HSE06 run on ZrHfCN(11-20) surface (P3m1, no. 156), film 6.4 angstroms in thickness (remark: doubtful: it includes the strain energy of another functional's geometry) finished: surface energy = 2.91 J/m2
LDA run on AuCu3-type Al3U, Sn_Al defect, on 1 of 24 sublattice sites (remark: not the ground state) finished: density of states within about 0.4 eV of the Fermi level = 1.621 states/eV per atom, spin polarisation near the Fermi level = 36.95 %, largest spin moment on one atom = 1.550 μB
HSE06 run on CrNa2KO4(100) surface (I-42m, no. 121), film 5.7 angstroms in thickness finished: electron affinity = 2.66 eV
r2SCAN run on AlFeCrHf (F-43m, no. 216) finished: largest spin moment on one atom = 3.406 μB, Poisson's ratio (Hill average) = 0.197, longitudinal speed of sound in a polycrystal = 5.505 km/s, transverse speed of sound in a polycrystal = 3.382 km/s, elastic Debye temperature = 454.3 K
rSCAN run on SnHf2S5Se, sheet finished: electron affinity = 5.53 eV
r2SCAN run on Y5S7 (C2/m, no. 12) finished: lattice constant a = 12.85 Å, lattice constant b = 3.810 Å, lattice constant c = 11.61 Å
PET-OMat-S (machine-learned potential) run on Sn4AuPd2 (R-3m, no. 166) (remark: without LO-TO splitting) finished: highest zone-center phonon frequency = 161 cm-1
PBEsol run on PdCr3 (Pm-3n, no. 223) finished: lattice constant a = 4.597 Å, density = 8.968 g/cm³, mean distance to the nearest neighbour = 2.367 Å, mean distance from Cr to its 14 nearest neighbours = 2.671 Å
rVV10 run on MgTe (R-3m), sheet, 1 layer finished: ionization energy = 6.02 eV
vdW-DF3-opt1 run on SrCaAgBi (F-43m), neutral Ag-on-Ca antisite, 32-atom cell, from the pure elements finished: formation energy = 1.90 eV
HSE12s run on TlCs2As(010) surface (P21/m, no. 11), film 9.9 angstroms in thickness finished: calculated smallest direct gap = 0.890 eV
r2SCAN run on kesterite Cu2ZnSnSe4 (I-4), Lu substituting for Sn, 1 in 4 finished: lattice constant a = 5.685 Å, lattice constant c = 11.49 Å, mean distance from the doped site to its 4 nearest neighbours = 2.658 Å, change in volume per atom = 0.485 %
vdW-DF3-opt1 run on CuZr8(100) surface (I4/mmm, no. 139), film 18.9 angstroms in thickness (remark: doubtful: it includes the strain energy of another functional's geometry) finished: surface energy = 1.95 J/m2
PBEsol run on YNi2SiP (I4mm), neutral Si vacancy, 25-atom cell finished: density of states within about 0.4 eV of the Fermi level = 0.565 states/eV per atom
HSE06 run on CsBH4, (001) film, ~14 Å thick, indexed on the ordered crystal's axes finished: calculated band gap = 6.63 eV
HSE06 run on LiC2O2 (C2/m, no. 12) finished: lattice constant a = 7.317 Å, lattice constant b = 9.504 Å, lattice constant c = 3.350 Å; vs experiment: a = 7.107, b = 9.563, c = 3.297 Å (295 K, X-ray powder diffraction, on the paper's own axes)